Computed values

* Mg2Ge2N3Cl3 in R3: DFT-PBEsol computed band gap 1.84 eV
* Mo3InSe3 in P63/m, cell parameters taken from Mo3InTe3: HSE03 computed band gap 0.00 eV; vs measured: unstrained Mo3InSe3 (P63/m): band gap 0 eV (a metal, no gap)
* W2MoSi6 in C222, -1.2% (010) biaxial strain: PW91 computed band gap 0.00 eV
* SnBi2Te4 in I-4m2, cell parameters taken from GeBi2Te4: DFT-HSE06 computed band gap 0.00 eV